Computed values

Calculations on the (10-10) surface of PdSn (P63/mmc) (10.6 Å film) with N12 (remark: doubtful: it includes the strain energy of another functional's geometry) yield a surface energy of 0.88 J m-2.

With revTPSS, we obtain for a neutral silicon antisite on the tin site (next to 1 Si and 3 Sn) in ordered Sn0.5Ge0.25Si0.25 (P63mc, No. 186) (32-atom cell) a DOS near EF (about ±0.4 eV) of 0.214 states/eV per atom.

With DFT (PBEsol), we obtain for nitrogen at the oxygen position (2-fold site) in GdSeO3Cl (Pnma, No. 62) (1 in 12) a cell parameter a of 7.171 Å, a cell length b of 7.027 Å, a unit-cell parameter c of 8.934 Å, a mean nearest-neighbor distance dNN of the dopant site of 1.688 Å and a volumetric strain based on volume per atom of 0.198 %.

Calculations on the (110) surface of Ni3Pt2Fe3Mn2 (P4mm, No. 99) (3.7 Å film) with r2SCAN+rVV10 (remark: not the ground state; doubtful: it includes the strain energy of another functional's geometry) yield a surface energy of 2.27 J m-2.

Calculations on a slab model of the (010) surface of Mo2V (about 11 Å thick ({110} on the underlying cubic axes), with Nb for the outermost V) with DFT (PBEsol) yield a work function Φ of 4.65 eV.

Calculations on the (010) surface of NiRu4 (Immm, No. 71) (5.5 Å film) with r2SCAN meta-GGA yield an average nearest-neighbour interatomic distance of 2.532 Å, a slab thickness between the outermost nuclei of 3.619 Å and a closest atom–atom distance of 2.452 Å.

With mBJ, we obtain for ordered ZnSn0.5Ge0.5N2 (Pmn21, No. 31) an optical absorption threshold at 10 per micron of 3.735 eV, a reflectance R at λ = 589 nm of 17.64 %, a refractive index at 589 nm of 2.431, a k at 589 nm of 0.189, a refractive index at 193 nm of 2.491 and a k at 193 nm of 0.905.

Calculations on CuSc2Mg2 (I4/mmm, No. 139) with PET-OMAD-S (machine-learned potential) yield a modulus of rigidity (Hill average) of 33.36 GPa, a Hill-averaged Young's modulus of 83.08 GPa, a C11 of 94.35 GPa, a C12 of 33.17 GPa, a C13 of 40.21 GPa and a C33 of 74.91 GPa.

Calculations on a neutral In-on-Sc antisite in Sc3Pd2In3 (P-62m) (24-atom cell) with r2SCAN meta-GGA yield a mean outward NN displacement Δr around the defect of 0.011 Å and a max. displacement of host atoms of 0.108 Å.

With DFT (PBEsol), we obtain for a neutral phosphorus vacancy in V3P (Pm-3n, No. 223) (32-atom cell, V-rich) a formation energy E_f of 3.47 eV.

Calculations on HfN (P63/mmc, No. 194) with r2SCAN meta-GGA yield a DOS near EF (about ±0.4 eV) of 0.236 states/eV per atom.

Calculations on a neutral magnesium antisite on the lanthanum site in AgLaMg2 (F-43m, No. 216) (64-atom cell, from the pure elements) with optB88-vdW (remark: doubtful: it includes the strain energy of another functional's geometry) yield a formation energy E_f of 1.17 eV.

With HSE12s, we obtain for Sr4Cu4Si7Ge (Cm) a theoretical bandgap of 0.00 eV.

Calculations on NiCoPt5Fe3 (Pm, No. 6) with r2SCAN meta-GGA yield a net magnetization of 1.47 Bohr magnetons per atom.

Calculations on Cu4Ag4PtRu5 (P-1, No. 2) with SevenNet-l3i5 (machine-learned potential) yield a formation energy per atom of 0.22 eV per atom.

Calculations on ordered Rb1.5K0.5SnI6 (P1, No. 1) with DFT (PBEsol) yield a formation energy per atom of -1.07 eV per atom.

Calculations on the (010) surface of WCo5Pt6 (Cmmm) (11.3 Å film) with r2SCAN+rVV10 yield a work function Φ of 4.91 eV.

With DFT (PBEsol), we obtain for iron at the cobalt position in Co2BaF6 (P-31m, No. 162) (1 in 6) a cell spin magnetic moment of 19 μB and a maximum spin magnetic moment on a single atom of 3.711 μB.

With DFT (PBEsol), we obtain for PtIrTi (P63/mmc, No. 194) a compression modulus of 266 GPa.

With HSE06 hybrid DFT, we obtain for phosphorus at the selenium position in SnCdAg2S2Se2 (C2, No. 5) (1 in 8) a theoretical maximum gap around the Fermi energy of 0.687 eV and a theoretical HOMO-LUMO gap of 0.000 eV.

With r2SCAN meta-GGA, we obtain for Sn2HfIn4O12 (P1, No. 1) a theoretical density of 7.642 g/cm3, an average nearest-neighbour interatomic distance of 2.073 Å, a cell parameter a of 6.200 Å, a cell length b of 6.238 Å, a unit-cell parameter c of 6.278 Å and an average nearest-neighbor distance around Sn (CN = 6) of 2.087 Å.

Calculations on the (110) surface of MgHN (Ama2, No. 40) (5.3 Å film) with HSE06 hybrid DFT yield a slab thickness between the outermost nuclei of 5.248 Å and a closest atom–atom distance of 1.026 Å.

As measured, Ta2MgO6 (P42/mnm) has an optical gap of 4.28 eV (at an unstated temperature, from the absorption edge in transmission, on a single crystal). Calculations on germanium at the tantalum position in trirutile-type Ta2MgO6 (1 in 8) with r2SCAN+rVV10 yield a theoretical maximum gap around the Fermi energy of 3.579 eV and a theoretical HOMO-LUMO gap of 0.000 eV.

With r2SCAN meta-GGA, we obtain for CsKNaP (P-3m1) a cell parameter a of 5.223 Å, a unit-cell parameter c of 11.85 Å, a theoretical density of 2.680 g/cm3, an average nearest-neighbour interatomic distance of 3.270 Å and a closest atom–atom distance of 3.016 Å.

With HSE06 hybrid DFT, we obtain for the neutral rubidium self-interstitial in ordered Cs0.75Rb0.25Br (I4/mmm, No. 139) (32-atom cell) a theoretical maximum gap around the Fermi energy of 5.170 eV and a theoretical HOMO-LUMO gap of 0.000 eV.

In experiments on ZnGeAs2 (I-42d), the band gap is 1.15 eV. Calculations on chalcopyrite ZnGeAs2 with GW (G0W0 from HSE06) yield a theoretical maximum gap around the Fermi energy of 1.242 eV and a theoretical HOMO-LUMO gap of 1.242 eV.

With HSE06 hybrid DFT, we obtain for titanium at the zirconium position in MnZr2Hf6 (P-62m, No. 189) (1 in 6) a DOS near EF (about ±0.4 eV) of 0.878 states/eV per atom.

Calculations on Li substituting for Cu in CuAuSn (I4/mmm) (1 in 10) with DFT (PBEsol) yield an energy of substitution of -0.96 eV.

With DFT (PBEsol), we obtain for Ta5Nb2N7 (P-6m2) a C33 of 842.3 GPa, a C44 of 249.1 GPa and an isotropic Poisson ratio (VRH) of 0.216.

With PET-MAD-S 1.6 (machine-learned potential), we obtain for SnZn2Se2S2 (P2, No. 3) a volume of 24.0 Å³/atom.

With MACE-MPA-0 (machine-learned potential), we obtain for rhodium at the cobalt position in CsCl-type AlCo (1 in 16) an energy of substitution of -0.78 eV.

With PBEsol+SOC, we obtain for a neutral magnesium vacancy (5-fold site) in CuMg2TeO6 (P1, No. 1) (30-atom cell) (remark: doubtful: the moment doesn't fit the electron count, so bands are partly filled on this k-mesh) a cell spin magnetic moment of 2.861 μB, a maximum spin magnetic moment on a single atom of 0.769 μB and a maximum absolute local orbital moment of 0.091 μB.